DFT results

r2SCAN meta-GGA gives orthorhombic ZnPdYLa (space group #38) a palladium electric field gradient (Vzz) of -11.2 ×10²¹ V/m², a η of the EFG at Pd of 0.45, an absolute value of eQV_zz/h at the palladium nucleus of 179 MHz, a highest-frequency Pd NQR line of 51.8 MHz, a zinc electric field gradient (Vzz) of 3.59 ×10²¹ V/m² and a η of the EFG at Zn of 0.16.
r2SCAN meta-GGA gives hexagonal ZrCaB4 (space group #191) a bandwidth of hyperbolic dispersion of 0.00 eV and an average imaginary part of the interband relative permittivity (800–2500 nm) of 9.4.
r²SCAN+rVV10 gives rhombohedral Zr7Cs2CCl18 (space group #148) a formation energy from the elements of -2.2 eV/atom.
r²SCAN+U predicts that NiTiO3 (space group R3c) has a Néel transition temperature of 19 K, a mean-field critical temperature of 26 K, a Curie-Weiss temperature θCW of -29 K, an energy width of the spin-wave spectrum of 7.3 meV, a spin-wave velocity along the fastest direction of 2.7 km/s and a lowest magnon velocity of 1.6 km/s. When NiTiO3 (R-3) is measured, the Curie-Weiss temperature is -11 K. When NiTiO3 (ilmenite, R-3) is measured, the Néel temperature is 22 K. When NiTiO3 (R-3) is measured, the highest magnon energy is 3.7 meV (at 2.4 K, by inelastic neutron scattering, on a single crystal).
HSE06 hybrid DFT predicts that Cs2LiIn3F12 (space group R-3m) has a theoretical bandgap of 6.5 eV.
r2SCAN meta-GGA gives cubic Al4Pt13La6 (space group #229) a mean atomic volume of 20 Å³ per atom.
HSE06 hybrid DFT predicts that tetragonal SnYS (space group #129) has a theoretical energy gap including spin-orbit interaction of 0.00 eV.
r²SCAN shifted to the HSE06 gap predicts that Na2Pu2O7 (space group C2/m) has a nc(589 nm) of 2.32, a refractive index along a* (λ = 589 nm) of 2.19 and a refractive index for 589 nm light polarised parallel to the b-axis of 2.96.
r2SCAN meta-GGA predicts that WAl (space group P4/nmm) has a ρ × λ (worst axis) of 30.5 ×10⁻¹⁶ Ω m².
r2SCAN meta-GGA predicts that SrAu2Ga2 (space group I4/mmm) has a density of states at the Fermi level of 0.47 per eV per atom.
r²SCAN shifted to the HSE06 gap predicts that orthorhombic GaLi3Cs2S4 (space group #72) has a refractive index na at 589 nm of 2.04, a refractive index for 589 nm light polarised parallel to the b-axis of 2.05 and a nc(589 nm) of 2.03.
r2SCAN meta-GGA predicts that orthorhombic NiTiB3 (space group #63) has a mean atomic volume of 8 Å³ per atom.
r²SCAN+U+rVV10 gives orthorhombic ordered TiI1.5Br0.5 (space group #31) a density of states effective mass of holes of 10 mₑ, a valence band effective density of states Nv at room temperature of 7.9e+20 cm^-3 and a spacing between the uppermost valence band and the next one of like spin of 0.01 eV.
r²SCAN+rVV10 predicts that orthorhombic Bi2PbBaK2 (space group #26) has a single-crystal elastic constant C11 of 31.4 GPa, a single-crystal elastic constant C12 of 11.4 GPa, a single-crystal elastic constant C13 of 22.8 GPa, a single-crystal elastic constant C22 of 37.2 GPa, a single-crystal elastic constant C23 of 13.5 GPa and a single-crystal elastic constant C33 of 31.7 GPa.
r2SCAN meta-GGA gives LiEuF3 (space group Pm-3m) a theoretical bandgap of 1.1 eV.
r2SCAN meta-GGA predicts that tetragonal ZnRu5Sc2Si2 (space group #127) has an absolute value of eQV_zz/h at the zinc nucleus of 3.28 MHz, a highest-frequency Zn NQR line of 0.984 MHz, a silicon electric field gradient (Vzz) of 0.88 ×10²¹ V/m² and a η of the EFG at Si of 0.23.
r2SCAN meta-GGA predicts that tetragonal CuZr2La (space group #99) has a Re(ε) at 633 nm of -7.8 and an imaginary relative permittivity (2nk) at 633 nm of 22.
r2SCAN meta-GGA predicts that monoclinic Hf4FeS8 (space group #12) has a magnitude of the Fe spin magnetic moment with spin-orbit coupling of 2.99 Bohr magnetons.
r2SCAN meta-GGA gives tetragonal ReAcK2N4 (space group #82) a Re 5d electron count per atom (filled states) of 4.5, a mean energy of the filled rhenium 5d states measured from the valence band edge of -3.91 eV, a N 2p electron count per atom (filled states) of 4.1 and a mean energy of the filled nitrogen 2p states measured from the valence band edge of -1.92 eV.
r2SCAN meta-GGA gives monoclinic GaNi2Mg2 (space group #15) a Bader partial charge averaged over Mg sites of 1.56 e, a Bader partial charge averaged over Ni sites of -1.32 e and a Bader partial charge averaged over Ga sites of -0.49 e.
r2SCAN meta-GGA gives rhombohedral Rh2CoSc4 (space group #166) a ρ × λ (worst axis) of 25.6 ×10⁻¹⁶ Ω m².
r2SCAN meta-GGA predicts that orthorhombic calcium metaniobate (space group #60) has a calcium electric field gradient (Vzz) of -1.26 ×10²¹ V/m², a η of the EFG at Ca of 0.35, an absolute value of eQV_zz/h at the calcium nucleus of 1.24 MHz, a highest-frequency Ca NQR line of 0.262 MHz, a niobium electric field gradient (Vzz) of 7.29 ×10²¹ V/m² and a η of the EFG at Nb of 0.63.
r²SCAN+rVV10 predicts that monoclinic Ca3SbP (space group #12) has an E_above_hull of 57 meV/atom, an E_coh of 3.83 eV/atom, a D_calc of 2.98 g/cm^3 and a formation energy with SOC of -1.230 eV/atom.
r²SCAN+U predicts that monoclinic RhNiNa2O4 (space group #10) has a first-neighbor distance r(Rh–O) of 2.00 Å, a first-neighbor distance r(Ni–O) of 2.04 Å and a first-neighbor distance r(Na–O) of 2.30 Å.